Computed values

ScNi2TaO6 in R3 | CAM-B3LYP | volume: 11 Å³/atom
BAl4P4As in #82 | HSE | volume: 19 Å³/atom
KNa2YCl6 in R3 | MACE-MPA-0 (machine-learned potential) | volume: 30 Å³/atom
CuAl2-type Cr2B, -1% strain applied along the [001] axis | r²SCAN | volume: 9 Å³/atom [experiment: unstrained Cr2B (I4/mcm): volume 9.67 Å³/atom (diffraction)]
AgCNS in C2/c, -1.5% biaxial strain in the (100) plane | GGA-PBEsol (remark: doubtful: it relaxed to a cell whose proportions differ from the given one's by over 8%) | volume: 17 Å³/atom [experiment: unstrained AgCNS (C2/c): volume 17.71 Å³/atom (diffraction)]
MoNbN2 in #187 | r²SCAN | volume: 10 Å³/atom
Ca4Ti3O10 in I4/mmm | GGA-PBEsol | volume: 12 Å³/atom
Y4Sb3S in #25, (100)-plane biaxial strain: +0.5% | r²SCAN | volume: 29 Å³/atom
ZnInAsS in R3m | PET-MAD-S 1.6 (machine-learned potential) | volume: 24 Å³/atom
Mg6La2SiGe in #38 | HSE | volume: 24 Å³/atom
InY3Mg2 in #164 | WC | volume: 26 Å³/atom
GeSb2S4 in #119 | optB88-vdW | volume: 24 Å³/atom
K2LaReN4 in I-4 | GGA-PBEsol | volume: 20 Å³/atom
Pd3Ru in #221 | WC | volume: 14 Å³/atom
CdH12TeO9 in #146, pressure: 1.5 GPa | PET-MAD-S 1.6 (machine-learned potential) | volume: 9 Å³/atom
Co2Fe2Mn in #42 | GGA-PBEsol | volume: 11 Å³/atom